Calculated properties

BInP2 (P3m1), +1% [0001] uniaxial strain; revPBE; theoretical band-gap energy 0.00 eV
W3MoSe8 (Pmm2), +3% biaxial strain in the (010) plane, other dimensions held; PBE0@PBE; theoretical minimum direct energy gap 2.250 eV
Ga5AlP4As2 (Cm); MACE-MPA-0 (machine-learned potential); bulk modulus B 81 GPa
tungsten disulfide (WS2) (P6_3/mmc), +3% biaxial strain in (0001), no Poisson relaxation; PBE+D3(BJ); min. optical phonon freq. at Γ (imag. as negative) 25.31 cm^-1; average ε∞ 11.86; vs observed: unstrained WS2 (3R, R3m): electronic permittivity 6.8 (along c, 77 K, derived from reflectance at 0.83 um, liquid-nitrogen temperature)
ordered Mo0.5W0.5Se2 (P-6m2); rVV10 (remark: doubtful); density 7.720 g/cm3
Sn3S2Se (P-3m1), +0.5% uniaxial strain along [11-20]; DFT-PBEsol; mean transverse strain ε_trans -0.167 %
silver selenide (Ag2Se) (Cmce); DFT (LDA); bulk modulus B 82 GPa
YPt2Ga2 (I4/mmm), -4.5% biaxial strain in the (110) plane; PET-OMAD-S (machine-learned potential); E_strained − E_unstrained 26.68 meV per atom; average of the two in-plane principal stresses (tension taken as positive) -3.173 GPa
Cu2MgSe4Si (Pmn2_1), -3% [100] uniaxial strain; DFT-r2SCAN; me* 0.17 m₀
K3Sb (P63/mmc), +2% biaxial strain in the (0001) plane; SevenNet-l3i5 (machine-learned potential); min. optical phonon freq. at Γ (imag. as negative) 29.82 cm^-1
ordered Ga0.75Al0.25N (Pm), at 20 gigapascals; HSE06@PBE; theoretical minimum direct energy gap 4.474 eV; vs observed: Ga0.75Al0.25N (alloy, P63mc): band gap 3.95 eV (film, 106 nm, 300 K, spectroscopic ellipsometry)
tetragonal barium titanate; SevenNet-l3i5+D3(BJ) (machine-learned potential) (remark: without LO-TO splitting); maximum zone-center phonon frequency (no LO-TO splitting) 532 cm^-1; vs observed: highest zone-centre phonon 515 cm⁻¹ (single crystal, Raman)